Simulation summary

At the PET-OMat-S (machine-learned potential) level, intermetallic Fe₂Pt₃Ni₃ (Pmm2, no. 25) shows a bulk modulus K of 144 GPa.
According to PBE+D2, a 2D sheet of PbO-type FeTe (4-layer-thick film) has a density of states within about 0.2 eV of the Fermi energy of 0.704 states/eV per atom, a spin polarization near EF of 25.85 % and a max. atomic spin moment ms of 2.200 μB.
At the DFT (PBE) level, the (001) surface of hexagonal La2O3 (P-3m1) (6.0 Å film) (remark: doubtful: it includes the strain energy of another functional's geometry) shows a surface formation energy of 0.59 J m-2.
According to DFT-LDA, the (11-20) surface of MgPb2 (P-6m2) (6.9 Å film) has a workfunction of 3.77 eV.
According to DFT (PBE), GePd₂Si (Pmc2₁, no. 26) has a formation energy from the elements of -0.48 eV per atom.
At the HSE06@PBE level, the (001) surface of Ag4WO4 (I4/mmm) (7.3 Å film) shows an electron affinity χ of 4.72 eV.
According to DFT (PBEsol), the point defect S_Cl in Li₂ZnCl₄ (lithium zinc chloride) (I4₁/amd, no. 141) (site fraction 1/16) (remark: doubtful) has a net spin magnetisation per cell of 1 μB and a max. atomic spin moment ms of 0.417 μB.
According to PBEsol+D3, alpha-OSn (P4/nmm, no. 129) has a density of states within about 0.2 eV of the Fermi energy of 0.042 states/eV per atom.
At the SevenNet-l3i5 (machine-learned potential) level, the point defect Zn_Cu in C15 Be₂Cu (site fraction 1/8) shows a ΔE_sub of 0.42 eV.
According to TPSS, a 2D sheet of SSe₃Sn₂ (Pc, no. 7) (2-layer-thick film) has a harmonic mean of the directional hole effective masses of 0.389 m_0.
At the DFT (PBEsol) level, the (100) surface of CoNbO₄ (cobalt niobium oxide) (C2/m, no. 12) (17.3 Å thin film) (remark: doubtful: the cells may differ in a second way, such as a distortion that only some of them made, so their differences needn't come from the stated change) shows a surface formation energy of 1.43 J m-2.
Experimentally, CrCl3 (C2/m) has an optical gap of 3.1 eV (monoclinic layered, optical transmission). According to HSE06 hybrid DFT, CrCl₃ (chromium chloride) (C2/m, no. 12) has a calculated electronic band gap of 3.79 eV.